DFT results

Calculations on rhombohedral Cs4BeAs2 (space group R-3m, no. 166) with GAM (remark: doubtful) yield an ε∞ (isotropic average) of 5.241 and a static refractive index n(0) averaged over directions of 2.289. With DFT (PBEsol), we obtain for wurtzite CdTe (space group P63mc) (remark: doubtful) an ε∞ (isotropic average) of 8.918 and a static refractive index n(0) averaged over directions of 2.986. In the lab, CdTe (F-43m) shows a refractive index of 2.6724 (at 10000 nm, 300 K). In the lab, CdTe (phase not stated) shows an electronic permittivity of 7.21 (refractive index extrapolated to long wavelength, prism minimum deviation). With DFT-LDA, we obtain for trigonal Ba2ZnF6 (space group P-3m1, no. 164) an ε∞ (isotropic average) of 2.748, a static refractive index n(0) averaged over directions of 1.658 and an extraordinary minus ordinary refractive index of -0.002. Calculations on trigonal RbGaGeBr6 (space group P312, no. 149) with DFT (PBEsol) yield an ε∞ (isotropic average) of 3.747 and a static refractive index n(0) averaged over directions of 1.936. Calculations on InBN2 (space group P-4m2) (at 3 GPa) with DFT (PBEsol) (remark: doubtful) yield an ε∞ (isotropic average) of 8.144 and a static refractive index n(0) averaged over directions of 2.854. Calculations on hexagonal Ca3BSbO3 (space group P63/mmc, no. 194) with DFT (PBEsol) yield an ε∞ (isotropic average) of 5.580, a static refractive index n(0) averaged over directions of 2.362 and an extraordinary minus ordinary refractive index of -0.126. With N12, we obtain for MgBeZnSe3 (space group P3m1) (+1.2% shear strain between [1-100] and [0001]) an ε∞ (isotropic average) of 5.830 and a static refractive index n(0) averaged over directions of 2.414. Calculations on orthorhombic CaHOF (space group Pmn21, no. 31) with DFT (PBEsol) yield an ε∞ (isotropic average) of 2.498 and a static refractive index n(0) averaged over directions of 1.581. Calculations on monoclinic In2Ti2O7 (space group C2/m, no. 12) with r2SCAN meta-GGA yield an ε∞ (isotropic average) of 4.180 and a static refractive index n(0) averaged over directions of 2.045. Calculations on CdSnO3 (space group P21/m) with DFT-LDA (remark: doubtful) yield an ε∞ (isotropic average) of 4.646 and a static refractive index n(0) averaged over directions of 2.155. With DFT (PBEsol), we obtain for triclinic SrMg4AsP7 (space group P1, no. 1) (remark: doubtful) an ε∞ (isotropic average) of 12.76 and a static refractive index n(0) averaged over directions of 3.572. Calculations on rhombohedral NaBi2TaO6 (space group R3, no. 146) (-3% biaxial strain in the (10-10) plane) with r2SCAN+D3(BJ)-ATM yield an ε∞ (isotropic average) of 5.131 and a static refractive index n(0) averaged over directions of 2.265. With DFT (PBEsol), we obtain for cubic CsRbHfCl6 (space group F-43m, no. 216) an ε∞ (isotropic average) of 2.989, a static refractive index n(0) averaged over directions of 1.729 and an extraordinary minus ordinary refractive index of 0.000. Calculations on Sr2In2O2Te3 (space group C2/m) with r2SCAN meta-GGA (remark: doubtful) yield an ε∞ (isotropic average) of 8.257 and a static refractive index n(0) averaged over directions of 2.873. With r2SCAN meta-GGA, we obtain for Mg3CdF8 (space group Immm) an ε∞ (isotropic average) of 2.078 and a static refractive index n(0) averaged over directions of 1.441. With DFT (PBEsol), we obtain for Ca2PtSe (space group R-3m) (remark: doubtful) an ε∞ (isotropic average) of 10.54 and a static refractive index n(0) averaged over directions of 3.247.